First-principles data

1. rutile SnO2: CHGNet 0.3.0 (machine-learned potential) C44 54.08 GPa, ν_VRH 0.334 [experiment: C44 = 103 GPa (single crystal, ultrasonic pulse superposition), Poisson's ratio = 0.29 (single crystal, Voigt-Reuss-Hill average of ultrasonic elastic constants)]
2. MnNiB2P2 (P1, #1), in the unit cell of MnIrB2P2: DFT-PBEsol net magnetization 0.5 μB/atom
3. normal spinel Mg2SnO4: WC computed direct band gap 1.819 eV
4. KLaHf2O6 (P4/mmm): DFT-PBE mean atomic volume 14 Å³/atom